When NaSrInF6 (P312, No. 149) (under 2.5 GPa) is calculated with r²SCAN, the softest optical mode frequency at q = 0 (negative if unstable) is 41.64 cm-1, the ⟨ε∞⟩ is 2.044, the directionally averaged long-wavelength refractive index is 1.430 and the refractive index difference ne − no is -0.010. We ran HSE12 on Mg2AsH (R-3m) (on the lattice of Mg2PH) and found that its calculated bandgap energy is 2.5 eV. We ran r²SCAN on Al3PSb2 (I-4m2, No. 119) ((110) plane strained biaxially by +0.5%) and found that its E_strain is 0.416 meV atom⁻¹ and its mean in-plane stress σ∥ (positive = tensile) is 0.504 GPa. We ran GW (G0W0@HSE06) on tetradymite-type Sb2SeTe2 (sheared by +2.25% between the [1-100] and [0001] axes) and found that its calculated minimum direct band gap is 0.373 eV. When unstrained Sb2SeTe2 (R-3m) is measured, the band gap is 0.34 eV (296 K, optical transmission). When CrTiSiC3 (P3m1, No. 156) is calculated with MACE-MPA-0 (machine-learned potential), the ΔEf is 0.1 eV atom⁻¹. When Ba2SrPbTe3S (Pm, No. 6) is calculated with PET-MAD-S 1.6 (machine-learned potential), the ΔEf is -1.8 eV atom⁻¹. We ran WC on Ir5Pt (Cmmm, No. 65) (+2% biaxial (001) strain at constant perpendicular cell length) and found that its DOS near EF (about ±0.2 eV) is 1.089 states/eV per atom. We ran r²SCAN on YRh2Sn (I4/mmm, No. 139) and found that its ΔEf is -0.8 eV atom⁻¹.